Computed values

orthorhombic CuC2N3 (copper(I) dicyanamide) [Pnma] (biaxial ε_∥ = +2%, (001) plane) was studied in DD-RSH-CAM, where its computed band gap equals 5.66 eV.

Within HSE06, RuNiSi [P4/nmm] (on the lattice of PtNiSi) is found to have a computed band gap of 0.00 eV.

tetragonal ZrSiS4 [I4_1/amd] (4 GPa) was studied in HSE06, where its computed band gap equals 2.54 eV.

orthorhombic AgNCO [Cmcm] was studied in HSE06+D3 (remark: doubtful: it relaxed to a cell whose proportions differ from the given one's by over 8%), where its computed band gap equals 3.59 eV. In experiments on AgNCO (Cmcm), the optical gap is 4.0 eV (optical).

trigonal TaW3S3Se5 [P3m1] was studied in rev-vdW-DF2, where its computed band gap equals 0.00 eV.

LiBa2O6Br [Fm-3m] was studied in PBEsol+D3(BJ), where its computed band gap equals 0.48 eV.

monoclinic AgSn2InTe4 [P2/m] (biaxial ε_∥ = -1.5%, (100) plane) was studied in HSE06, where its computed band gap equals 0.00 eV.

Within HSE06, rhombohedral silver bismuth selenide (1.5 GPa) is found to have a computed band gap of 0.76 eV. In experiments on AgBiSe2 (P-3m1) at ambient pressure, the band gap is 0.6 eV (at an unstated temperature).